{"formula": "Bi₄AsO₄I", "sg": "#12", "case": "ε_[001] = +1.5%, uniaxial", "xc": "PBEsol", "energy relative to the unstrained cell [meV/atom]": 1.135, "uniaxial stress, positive in tension [GPa]": 1.206}
{"formula": "In3Al2BN6", "sg": "P31m", "xc": "PBE", "remark": "without LO-TO splitting", "top optical phonon [cm⁻¹]": 893}
{"formula": "AlBN₂", "sg": "#38", "case": "at 4 GPa", "xc": "vdW-DF-cx", "calculated smallest direct gap [eV]": 3.107}
{"formula": "SrAlGe", "sg": "#187", "xc": "PET-OMat-S (machine-learned potential)", "energy of formation [eV per atom]": -0.47}
{"formula": "Ge₃Si₃N₈", "sg": "#6", "case": "(001) in-plane biaxial strain of -0.8%", "xc": "PET-OMAD-S (machine-learned potential)", "energy relative to the unstrained cell [meV/atom]": 1.761, "mean in-plane stress, positive in tension [GPa]": -3.109}
{"formula": "CuAl", "sg": "#221", "case": "in the CuIn lattice", "xc": "PBE", "mean distance to the nearest neighbour [Å]": 2.844, "mean distance from the Al site to its 8 nearest neighbours [Å]": 2.844}
{"formula": "Ga₄TeSeS₂", "sg": "#160", "xc": "SevenNet-0+D3(BJ) (machine-learned potential)", "elastic constant C44 [GPa]": 6.92, "Poisson's ratio (Hill average)": 0.267}
{"formula": "SiO₂", "sg": "#141", "xc": "SCAN", "volume [Å³ per atom]": 8.5, "lab value": "SiO2 (P3221): volume = 12.58 Å³/atom (298 K, diffraction)"}